Computed values

We ran r²SCAN on Ni2In-type strontium fluoride (P63/mmc) (at 6 GPa) and found that its average volume per atom is 13.0 A^3/atom. As measured, SrF2 (Fm-3m) at ambient pressure has a volume of 15.54 Å³/atom (diffraction).
We ran PET-OMat-S (machine-learned potential) on Rb3CsAg2Bi2 (Pm) (remark: without LO-TO splitting) and found that its highest-frequency Γ mode without LO–TO splitting is 153 1/cm.